Compound & Symmetry & Case & observed & Theory & Cell volume per atom [A^3/atom] \\
\hline
Sr$_2$CrF$_6$ & I4/mmm & - & - & r²SCAN+U & 14.0 \\
OsBe3 & Pmmn & - & - & r²SCAN & 9.3 \\
EuMg$_2$Bi$_2$ & P-3m1 & - & volume 30.90 Å³/atom (173 K, diffraction) & r²SCAN & 31.3 \\
GaI$_3$ (gallium(III) iodide) & P6$_3$/mmc & - & GaI3 (P21/c): volume 41.08 Å³/atom (diffraction) & HSE06+D3 & 54.1 \\
Co$_4$Mn$_5$S$_8$Cl$_2$ & P-4m2 & - & - & r²SCAN+rVV10 & 20.2 \\
W3Re2B2 & C2/c & no spin & - & r²SCAN & 12.6 \\
CrMnAs$_2$ & Pmc2$_1$ & - & - & GGA-PBE & 14.8 \\
MgMn2Te3 & P63/mcm & - & - & r²SCAN+rVV10 & 24.8 \\
pyrochlore bismuth iridate & - & - & - & r²SCAN & 12.5 \\
LuIrOSe$_2$ & P-3m1 & - & - & vdW-DF-cx & 18.0 \\
FeRhSe$_4$ & P2$_1$/c & - & - & r²SCAN & 18.4 \\
Li3AlS3 & C2 & - & - & r²SCAN+rVV10 & 17.8 \\
GaCr$_4$Se$_8$ & F-43m & - & - & GGA-PBE & 22.0 \\
Gd$_2$Ir$_2$CuSi$_3$ & Amm2 & - & - & r²SCAN & 17.5 \\
CsBaBr$_3$ & Cmcm & - & - & r²SCAN+rVV10 & 41.7 \\
NaBeSb & P-6m2 & - & NaBeSb (P63/mmc): volume 23.10 Å³/atom (diffraction) & r²SCAN & 23.8 \\
Ba$_3$AcFe$_4$O$_{12}$ & Im-3m & - & - & r²SCAN+U & 12.5 \\
FeF$_3$ (iron trifluoride) & R3 & - & FeF3 (R-3c): volume 12.98 Å³/atom (diffraction) & r²SCAN+U & 12.3 \\
LiYRh4B4 & F222 & - & - & GGA-PBE & 14.0 \\
Zr$_3$Nb$_2$Si$_3$C & P6$_3$/mcm & - & - & r²SCAN & 16.1 \\
MnPd$_3$O$_4$ & P-43n & - & - & r²SCAN+U & 11.7 \\
GaCr$_2$AsO$_8$ & Imm2 & - & - & r²SCAN & 9.5 \\
KLi(OH)$_2$·H$_2$O & Cc & - & - & r²SCAN+rVV10 & 9.0 \\
Ra$_2$BiTaO$_6$ & C2 & - & - & HSE & 16.5 \\
CoGa$_2$ & P4/mmm & - & - & r²SCAN & 14.0 \\
CaHfS$_3$ (calcium hafnium sulfide) & Pnma & - & - & r²SCAN+D3 & 21.5 \\
La$_3$HfSb$_5$ & P-31m & - & - & r²SCAN+rVV10 & 31.1 \\
NbN (niobium mononitride) & P-6m2 & - & NbN (Fm-3m): volume 10.52 Å³/atom (diffraction) & r²SCAN & 11.4 \\
NaSnN & P6$_3$mc & - & volume 17.44 Å³/atom (220 K, diffraction) & GGA-PBE & 18.0 \\
LiMnFeO$_3$ & C222$_1$ & - & - & r²SCAN & 11.5 \\
CoPO$_4$ (cobalt(III) phosphate) & I-4 & - & - & r²SCAN+U & 15.3 \\
TlAg5Se3 & P4/nbm & - & - & GGA-PBE & 22.6 \\